[N12] Pd3AgSe6 in R3, Br dopant on a Se site (Br_Se) (site 1 of 2), 1 in 24 (remark: doubtful: it includes the strain energy of another functional's geometry): ΔE_sub = -0.06 eV
[PBEsol+DMFT] Sc2Fe3Si in P63/mmc: calculated bandgap energy = 0.00 eV
[DFT-HSE06] GdCoSi3 in I4mm, (100) slab, 8.1 Å film: calculated bandgap energy = 0.00 eV
[SCAN+rVV10] YScInN3 in Pmmn, (010) slab, 9.4 Å film (remark: doubtful: it includes the strain energy of another functional's geometry): surface energy = 1.19 J/m2
[DFT-HSE06] MgZr2Sn in I4/mmm, (100) slab, 8.6 Å film: electron work function = 3.80 eV
[WC] CaAuZn3 in I4mm, (100) slab, 4.1 Å film: electron work function = 3.01 eV
[r²SCAN-L] La7Bi3N2 in I4/mmm, In substituting for Bi (9-fold site), 1 in 6: electronic DOS in a window of about ±0.4 eV centered on the Fermi energy = 0.784 states/eV per atom
[DFT-PBEsol] AgZn2InTe4 in I-42m, Cu substituting for Zn, 1 in 8: ΔE_sub = 0.90 eV
[DFT-r2SCAN] Fe7Co in Pmmm, neutral Fe vacancy (V_Fe) (site 1 of 5), 32-atom cell: average outward displacement of the defect's nearest neighbors = -0.125 angstrom, largest displacement magnitude among host-lattice atoms = 0.130 angstrom
[MS-PBEl] Ta4NbMo2C7 in Cm, W dopant on a Mo site (W_Mo) (site 1 of 2), 1 in 6: electronic DOS in a window of about ±0.4 eV centered on the Fermi energy = 0.369 states/eV per atom
[DFT-PBEsol] LiCaSb in Pnma, neutral Sb interstitial, 24-atom cell, from the pure elements (remark: doubtful): formation enthalpy = 2.93 eV
[DFT-PBEsol] Ca4Bi3SbO14 in C2/m: cell volume per atom = 13.8 A^3/atom
[OFR2] GaBPSb in Cm, Sn substituting for Sb (site 3 of 3), 1 in 6: electronic DOS in a window of about ±0.4 eV centered on the Fermi energy = 0.104 states/eV per atom
[DD-r²SCANH] CsNaPbF6 in P312, neutral F vacancy (V_F), 27-atom cell: calculated energy gap between occupied and unoccupied states = 4.944 eV, net spin magnetization integrated over the cell = 1 μB, maximum local spin moment = 0.209 μB
[DFT-r2SCAN] Ti7Al6 in R-3m, neutral Ti vacancy (V_Ti) (6-fold site), 52-atom cell: electronic DOS in a window of about ±0.4 eV centered on the Fermi energy = 0.763 states/eV per atom
[DFT-r2SCAN] TaWCN in P-6m2, (11-20) surface, 7.3 Å film: surface energy = 3.36 J/m2
[DFT-r2SCAN] ordered Ga1.5Al1.5NP2 in Pm, Pb dopant on a Ga site (Pb_Ga) (next to 3 N), 1 in 6: ΔE_sub = 2.01 eV
[DFT-PBEsol] Cu2GeS3 (copper germanium sulfide) in Imm2, (010) slab, 22.1 Å film: electron work function = 4.82 eV
[DFT-r2SCAN] ScInTe2 in R3m, As dopant on a Te site (As_Te) (site 1 of 2), 1 in 14: ΔE_sub = 0.77 eV
[DD-r²SCANH] CsNiBr3 (cesium nickel bromide) in P6_3/mmc, neutral Br vacancy (V_Br), 30-atom cell: calculated maximum gap around the Fermi energy = 2.355 eV, calculated energy gap between occupied and unoccupied states = 1.694 eV, net spin magnetization integrated over the cell = 11 μB, maximum local spin moment = 1.679 μB
[PET-OMat-S (machine-learned potential)] Pt5NiCu6 in Immm, (001) slab, 5.7 Å film: surface energy = 1.74 J/m2
[DFT-PBEsol] Ta2NbAl9 in I4/mmm, Si dopant on an Al site (Si_Al) (site 4 of 4), 1 in 36: electronic DOS in a window of about ±0.4 eV centered on the Fermi energy = 0.196 states/eV per atom
[DD-r²SCANH] antiperovskite Sr3NBi: calculated maximum gap around the Fermi energy = 1.107 eV, calculated energy gap between occupied and unoccupied states = 1.107 eV; vs experiment: band gap = 0.89 eV (powder, diffuse reflectance)
[DFT-r2SCAN] InAl5P4As2 in Pm, neutral P vacancy (V_P) (site 3 of 4), 24-atom cell: average outward displacement of the defect's nearest neighbors = -0.160 angstrom, largest displacement magnitude among host-lattice atoms = 0.422 angstrom
[DFT-HSE06] ordered RbAgCd0.5Hg0.5Se2 in C222: mean nearest-neighbour (NN) distance of cadmium for a coordination number of 8 = 2.925 angstrom
[r²SCAN+rVV10] PtSn2Nb2S10 in Cm, nanosheet, 2 layers (remark: doubtful: the gap is so narrow that the bands may be crossed or inverted): calculated minimum direct energy gap = 0.214 eV
[HSEsol] Pt2Cu5Ge in Pbam, (100) slab, 7.9 Å film: electronic DOS in a window of about ±0.2 eV centered on the Fermi energy = 0.201 states/eV per atom
[DFT-HSE06] Cu2InAlSSe3 in P1: calculated maximum gap around the Fermi energy = 1.594 eV, calculated energy gap between occupied and unoccupied states = 1.594 eV
[AM05] Rb2K4SbBi in P-6m2, Ba substituting for Rb (next to 3 Bi and 6 K), 1 in 6 (remark: doubtful): ΔE_sub = -0.32 eV
[HISS] NpOI in P4/nmm, Te substituting for I, 1 in 8: net spin magnetization integrated over the cell = 31 μB, maximum local spin moment = 3.445 μB
[DFT-r2SCAN] Pd3Pt3Ge8 in P2/m: electronic DOS in a window of about ±0.4 eV centered on the Fermi energy = 0.323 states/eV per atom
[DFT-r2SCAN] BaGaAl in P-6m2, (11-20) slab, 4.4 Å film: surface energy = 0.75 J/m2